Computed values

| formula | symmetry | case | method | remark | top optical phonon [cm-1] | experiment |
|---|---|---|---|---|---|---|
| B1 N2 Sb1 | P3m1, #156 | - | SevenNet-l3i5 (machine-learned potential) | without LO-TO splitting | 1033 | - |
| ordered Sn0.5Ge0.25Si0.25 | P3m1, #156 | - | PET-MAD-S 1.6 (machine-learned potential) | without LO-TO splitting | 336 | - |
| PbTe (lead monotelluride) | P6_3/mmc, #194 | biaxial ε∥ = -3%, (0001) plane | PBE | without LO-TO splitting | 107 | unstrained PbTe (Fm-3m): highest zone-centre phonon = 31.7 cm⁻¹ (a transverse optical mode, at 300 K) |
| SnSi2C3 | P63mc | - | PET-OMat-S (machine-learned potential) | without LO-TO splitting | 894 | - |
| Cu3 Mg1 S3 Se1 | Pm, #6 | - | PET-MAD-S 1.6 (machine-learned potential) | without LO-TO splitting | 370 | - |
| Al1 Li1 O6 Zr2 | Pmm2, #25 | - | SevenNet-l3i5 (machine-learned potential) | without LO-TO splitting | 784 | - |
| GeZnO2 | P3m1 | - | PBE | without LO-TO splitting | 520 | - |
| Al1 Ta1 | P-6m2, #187 | - | PBE | without LO-TO splitting | 326 | - |
| C1 Si3 | P-4m2, #115 | biaxial ε∥ = +2.4%, (001) plane | GFN1-xTB (tight binding) | without LO-TO splitting | 515 | - |
| KBiCl4 | - | sheet | PET-OMat-S (machine-learned potential) | without LO-TO splitting | 238 | - |
| Cd1 La1 O4 Sc1 | I4mm, #107 | - | CHGNet 0.3.0 (machine-learned potential) | without LO-TO splitting | 725 | - |
| ordered Si0.5Sn0.5 | P6_3mc, #186 | - | PBEsol | without LO-TO splitting | 344 | - |
| SrAgAs | P63/mmc | -1.2% uniaxial strain along [1-100] | MACE-MPA-0 (machine-learned potential) | without LO-TO splitting | 172 | - |
| ordered Ba0.5Sr0.5Al4 | Cmmm, #65 | - | MACE-MPA-0 (machine-learned potential) | without LO-TO splitting | 321 | - |
| Mg3 S2 Se1 | P-3m1, #164 | biaxial ε∥ = +1%, (11-20) plane | LDA | without LO-TO splitting | 368 | - |
| rock-salt hafnium(IV) carbide | Fm-3m, #225 | biaxial ε∥ = -3%, (001) plane | PET-OMat-S (machine-learned potential) | without LO-TO splitting | 473 | - |